CdPd₂Y₃ (space group #123) by r²SCAN → heat of formation -0.74 eV/atom
Al₄InN₅ (space group #44) by GGA-PBEsol → heat of formation -1.17 eV/atom
HgCd2S2Se (space group R3m) by r²SCAN → heat of formation -0.59 eV/atom
Fe₆InSi (space group #166) by WC → heat of formation -0.07 eV/atom
C₂LiO₂ (space group #12) by OFR2 → heat of formation -1.06 eV/atom
L12 TiPd3 (space group Pm-3m) by HSE → heat of formation -0.77 eV/atom [lab value: TiPd3 (P63/mmc): formation enthalpy = -260 kJ/mol]
HfMo₂N₂V (space group #38) by LDA (remark: doubtful: it includes the strain energy of another functional's geometry) → heat of formation -0.93 eV/atom
Ga₅S₄Se (space group #71) by LDA (remark: doubtful: it includes the strain energy of another functional's geometry) → heat of formation -0.52 eV/atom
Cr₄SiV₃ (space group #47) by r²SCAN → heat of formation -0.03 eV/atom
C₂TiV₂ (space group #71) by RPA@r2SCAN → heat of formation -0.65 eV/atom
LaScZn₆ (space group #123) by r²SCAN → heat of formation -0.26 eV/atom
Cd2Al3GaTe8 (space group C2) by PET-MAD-S 1.6 (machine-learned potential) → heat of formation -0.57 eV/atom
AlCa₈CdZn₆ (space group #65) by SevenNet-l3i5 (machine-learned potential) → heat of formation -0.25 eV/atom
Pt3Ge (space group P63/mmc) by PET-OMat-S (machine-learned potential) → heat of formation -0.14 eV/atom
HfS₆Zr₂ (space group #12) by HSE06+D3(BJ) (remark: doubtful: it includes the strain energy of another functional's geometry) → heat of formation -1.84 eV/atom
Fe3N (space group P-6m2) by MACE-MPA-0 (machine-learned potential) → heat of formation 0.08 eV/atom
CoNi₅Si₃ (space group #119) by r²SCAN → heat of formation -0.36 eV/atom
Be₃CdS₄ (space group #215) by r²SCAN → heat of formation -1.01 eV/atom
HfZnZr₄ (space group #123) by LDA (remark: doubtful: it includes the strain energy of another functional's geometry) → heat of formation -0.04 eV/atom
F₆Ge₄Se (space group #146) by rev-vdW-DF2 → heat of formation -1.77 eV/atom
Co₅Cr (space group #189) by PET-OMat-S (machine-learned potential) → heat of formation 0.03 eV/atom
Al₅NiTaTi (space group #123) by GGA-PBEsol → heat of formation -0.26 eV/atom
CdZn3S3Se (space group Cm) by PET-OMAD-S+D3(BJ) (machine-learned potential) → heat of formation -0.73 eV/atom
B₄HfTi₂ (space group #71) by r²SCAN → heat of formation -0.97 eV/atom